First-principles data

According to GGA-PBEsol, AgCu4Bi (F-43m) (remark: doubtful) has a density of states N(E) averaged over approximately EF ± 0.4 eV of 0.244 states/eV per atom.
According to MS-PBEl, L12 Fe3Ge has a density of states N(E) averaged over approximately EF ± 0.4 eV of 0.631 states/eV per atom, a spin polarisation in the vicinity of the Fermi level of -22.60 % and a maximum spin magnetic moment on a single atom of 2.237 μB. Measurements on Fe3Ge (Pm-3m) find an ordered moment of 2.2 μB (for Fe, by magnetisation measurements).
At the r²SCAN level, a neutral missing La atom (next to 4 Ru and 10 Sn) in monoclinic La3Ru2Sn7 (P2/m, monoclinic) (24-atom cell) shows a density of states N(E) averaged over approximately EF ± 0.4 eV of 0.551 states/eV per atom.
According to HSE, a neutral missing Mg atom (11-fold site) in rhombohedral Mg4Au2Sn (R-3m, rhombohedral) (28-atom cell) has a density of states N(E) averaged over approximately EF ± 0.4 eV of 0.309 states/eV per atom.
At the r²SCAN level, In-site Ag (5-fold site) in tetragonal SrMgIn3 (I-4m2, tetragonal) (1 in 15) shows a density of states N(E) averaged over approximately EF ± 0.4 eV of 0.292 states/eV per atom.
According to r²SCAN, a neutral missing In atom (site 3 of 3) in tetragonal Au2In3Sn (P-4m2, tetragonal) (24-atom cell) has a density of states N(E) averaged over approximately EF ± 0.4 eV of 0.329 states/eV per atom.
According to r2SCAN+SOC, tetragonal Sr2Ag4ZnSn3 (P-4m2, tetragonal) has a density of states N(E) averaged over approximately EF ± 0.4 eV of 0.424 states/eV per atom.
At the TM level, a neutral native Ti interstitial in monoclinic ZrTiSb2 (P21, monoclinic) (32-atom cell) shows a density of states N(E) averaged over approximately EF ± 0.4 eV of 0.628 states/eV per atom.